DFT results

Calculations on rock-salt SrS with r2SCAN+D4 yield a highest phonon at Γ with LO-TO splitting of 291 cm⁻¹ and a LO phonon at Γ of 291 cm⁻¹. In the lab, it shows a zone-centre LO phonon of 282 cm⁻¹.
With optB88-vdW, we obtain for ulexite (NaCaB5O6(OH)6·5H2O) a bulk modulus of 42 GPa.
With r2SCAN, we obtain for TiCl4 (space group P21/c) a lattice constant a of 9.899 Å, a lattice constant b of 6.616 Å and a lattice constant c of 9.918 Å.
Calculations on pyrite-type RhSe2 (space group Pa-3) with revPBE+D3 yield a magnetic moment of 0.00 μB per atom.
With LDA, we obtain for orthorhombic SnCaO3 a bulk modulus of 171 GPa. Measurements on SnCaO3 (Pnma) find a bulk modulus of 162.6 GPa (single crystal, single-crystal X-ray diffraction under pressure).
Calculations on ZnCr2O4 (zinc chromium oxide) (space group Fd-3m) with HSE06 (remark: the highest polar mode's) yield a TO phonon at Γ of 610 cm⁻¹.
Calculations on orthorhombic perovskite NbAgO3 (space group Pbcm) with PBEsol yield a lattice constant a of 5.524 Å, a lattice constant b of 5.604 Å and a lattice constant c of 15.505 Å. As measured, it has a = 5.546, b = 5.603, c = 15.636 Å (292 K, diffraction, on the paper's own axes).
Calculations on the La-Ir compound LaIr3 (space group R-3m) with HSE06 yield a volume of 18.3 Å³ per atom.
With BEEF-vdW, we obtain for vulcanite CuTe (space group Pmmn) a volume of 24.6 Å³ per atom. As measured, it has a volume of 21.37 Å³/atom (diffraction).
Calculations on alpha-Zr (space group P63/mmc) with r2SCAN yield a cohesive energy of 5.67 eV per atom. As measured, it has a cohesive energy of 6.25 eV per atom (0 K).
With LC-ωPBE, we obtain for orthorhombic CrAg2O4 (r2SCAN-optimized structure) a calculated band gap of 7.58 eV. As measured, it has a band gap of 1.69 eV (orthorhombic, powder, 300 K, UV-vis diffuse reflectance).
Calculations on YAu2 (space group I4/mmm) with rev-vdW-DF2 yield a lattice constant a of 3.719 Å and a lattice constant c of 9.007 Å. Measurements on YAu2 (I4/mmm) find a = 3.691, c = 8.959 Å (MoSi2 type).